{"compound": "Hf2NbSb", "space_group": "P4/mmm", "method": "r2SCAN+SOC", "average DOS within approximately ±0.4 eV of the Fermi level [states/eV per atom]": 0.629}
{"compound": "ordered Cd0.2Hg0.8Te", "space_group": "I-4", "experimental value": "Cd0.2Hg0.8Te (alloy, F-43m): band gap = 0.15 eV (295 K, standard empirical value)", "method": "PBE0-1/3", "remark": "doubtful: the run may have ended in a false, metastable or unconverged electronic or spin state", "calculated largest energy gap near the Fermi level [eV]": 0.737, "calculated gap between the highest occupied and lowest unoccupied levels [eV]": 0.737}
{"compound": "CMoV(11-20) surface", "space_group": "P3m1", "system": "5.9 Å slab", "experimental value": "bulk CMoV (hexagonal): band gap = 0 eV (a metal, no gap)", "method": "HSEsol", "calculated energy band gap [eV]": 0.0}
{"compound": "Hf2N2Se(100) surface", "space_group": "Immm", "system": "3.6 Å slab", "method": "r²SCAN", "EA [eV]": 3.5}
{"compound": "LiNbO3-type ZnGeO3", "space_group": "R3c", "system": "Fe substituting for Zn, 1 in 8", "method": "HSE", "remark": "doubtful", "calculated largest energy gap near the Fermi level [eV]": 1.593}
{"compound": "AlNTi2(10-10) surface", "space_group": "P63/mmc", "system": "7.7 Å slab", "method": "r²SCAN", "surface energy σ [J/m²]": 2.7}
{"compound": "Ga4Rh5Ti(110) surface", "space_group": "P4/mmm", "system": "6.2 Å slab", "method": "r²SCAN", "surface energy σ [J/m²]": 1.6}
{"compound": "CaPb4S5(001) surface", "space_group": "Immm", "system": "10.4 Å slab", "method": "r²SCAN", "calculated energy band gap [eV]": 0.9}
{"compound": "Hf3MnN", "space_group": "Cmcm", "method": "PET-OMat-S (machine-learned potential)", "isotropic shear modulus μ (Hill approximation) [GPa]": 77.14, "VRH Young's modulus [GPa]": 200.4, "Poisson's ratio (Voigt–Reuss–Hill average)": 0.299, "polycrystalline P-wave velocity [km s⁻¹]": 4.584, "v_t (polycrystal) [km s⁻¹]": 2.455, "elastic Debye temperature θ_D [K]": 326.1}
{"compound": "Cu2O(100) surface", "space_group": "Cmcm", "system": "7.4 Å slab", "experimental value": "bulk Cu2O (Pn-3m): band gap = 2.17 eV (0 K, direct)", "method": "HSE12s", "calculated energy band gap [eV]": 2.6}
{"compound": "Cl4KOOs", "space_group": "C2/m", "system": "2D form, layer count 2", "method": "vdW-DF2", "remark": "doubtful", "vacuum work function [eV]": 7.1}
{"compound": "NbRh", "space_group": "P4/mmm", "system": "manganese at the rhodium position (Mn_{Rh}), sublattice concentration 1/16", "method": "GGA-PBEsol", "remark": "doubtful", "total spin magnetic moment of the cell [μB]": 2.368}